First-principles data

Q: What does PET-MAD-S 1.6+D3(BJ) (machine-learned potential) give for hafnium tetrachloride [P2/c]?
A: The volume is 27.2 Å³/atom.
Measurements on it find a volume of 27.35 Å³/atom (diffraction).